Compound; Symmetry; System; observed; Theory; Remark; Result
HgZnBr₄; -; nanosheet; -; MS2; -; ionisation energy 6.95 eV
InScN₂; Cm; on the lattice of InGaN2; -; PBE; doubtful; orientationally averaged effective hole mass (harmonic average) 1.087 m_e
Pb₂TeS; R3̄m; +3% biaxial strain in the (0001) plane; -; PET-OMat-S (machine-learned potential); -; lowest zone-center optical phonon frequency (negative if imaginary) -47.31 1/cm
TlMnF3; Pm-3m; -; ordered moment 4.9 μB (cubic perovskite, for Mn, 4.2 K, neutron diffraction); PBE; not the ground state; "isotropic shear modulus μ (Hill approximation) 23.41 GPa; aggregate Young's modulus Y (VRH) 62.69 GPa; elastic stiffness c11 98.62 GPa; elastic stiffness c12 48.03 GPa; elastic stiffness c44 22.23 GPa; max. atomic spin moment m_s 4.225 μ_B"
rhombohedral CsGeBr3; R3m; +2% biaxial strain in the (0001) plane; unstrained CsGeBr3 (R3m): highest zone-centre phonon 160 cm⁻¹ (powder, unpolarised Raman); PBE; without LO-TO splitting; highest Γ-point phonon frequency 174 1/cm
In₂ScAlO₆; Cm; -3% uniaxial strain along [100]; -; LDA; -; calculated smallest valence-to-conduction band gap at the same k-point 2.205 eV
Pt₆BiSb; I4mm; -; -; WC; doubtful; mean density of states in a window of roughly ±0.2 eV centred on E_F 0.262 states/eV per atom
InMnO₃; P6₃/mmc; -; -; PW91; -; cell volume per atom 12.1 Å³ per atom
ScRh₆C₂Se₂; Pm; -; -; BLYP; -; enthalpy of formation -0.17 eV atom⁻¹
TaTiC₂; P4/mmm; -; -; PBEsol; -; "mean density of states in a window of roughly ±0.2 eV centred on E_F 0.296 states/eV per atom; mean Fermi speed 6.951 10⁵ m/s"
YSc2Al3N6; C2/m; -; -; PBEsol; -; "density ρ 4.489 g/cm^3; cell length a 9.804 Å; cell parameter along the b axis 4.408 Å"
Cu₃PS₃; R3c; -; -; PET-OMat-S (machine-learned potential); -; "isotropic shear modulus μ (Hill approximation) 20.83 GPa; aggregate Young's modulus Y (VRH) 54.27 GPa; elastic stiffness c11 92.35 GPa; elastic stiffness c12 47.04 GPa; elastic stiffness c13 27.52 GPa; elastic stiffness c33 51.14 GPa"
LuNbC₂; R3̄m; on the lattice of ScNbC2; -; LDA (VWN); -; "electronic DOS g(E_F) 0.155 states/eV per atom; mean Fermi speed 5.511 10⁵ m/s"
Mg2Cl3Br; P-6m2; -; -; HSE06+D4; -; calculated smallest valence-to-conduction band gap at the same k-point 4.201 eV
wurtzite ZnS; P63mc; -; volume 19.81 Å³/atom (diffraction); PBEsol; -; cell volume per atom 19.3 Å³ per atom
In₂Ga₂SSe₃; P3m1; -; -; PBEsol+D3; -; lowest zone-center optical phonon frequency (negative if imaginary) 20.49 1/cm
SrAg₅; P6/mmm; -; -; PET-OMAD-S (machine-learned potential); -; enthalpy of formation -0.17 eV atom⁻¹
Sc₃PO₇; R3m; -; -; MACE-MPA-0 (machine-learned potential); -; "isotropic shear modulus μ (Hill approximation) 34.02 GPa; aggregate Young's modulus Y (VRH) 92.70 GPa; elastic stiffness c11 137.2 GPa; elastic stiffness c12 91.40 GPa; elastic stiffness c13 94.42 GPa; elastic stiffness c33 188.9 GPa"
HfZrO₄; I4̄m2; -; -; PBE; doubtful: it includes the strain energy of another functional's geometry; enthalpy of formation -3.51 eV atom⁻¹
BaAlBO₃F₂; P6̄2c; -; optical gap 7.52 eV (UV absorption edge); r2SCAN; -; calculated smallest valence-to-conduction band gap at the same k-point 7.364 eV
CoGa; Pm3̄m; on the lattice of CoFe; -; PBEsol; -; "⟨d_NN⟩ 2.367 Å; average nearest-neighbor distance at the 8-coordinate Ga site 2.367 Å"
In4AlSb2As3; C2; -; -; PET-MAD-S 1.6 (machine-learned potential); -; enthalpy of formation -0.33 eV atom⁻¹
SiSn; P6₃mc; -; -; LDA; without LO-TO splitting; highest Γ-point phonon frequency 350 1/cm
TaNb₃C₄; Cmmm; -; -; PET-MAD-S 1.6 (machine-learned potential); -; cell volume per atom 11.3 Å³ per atom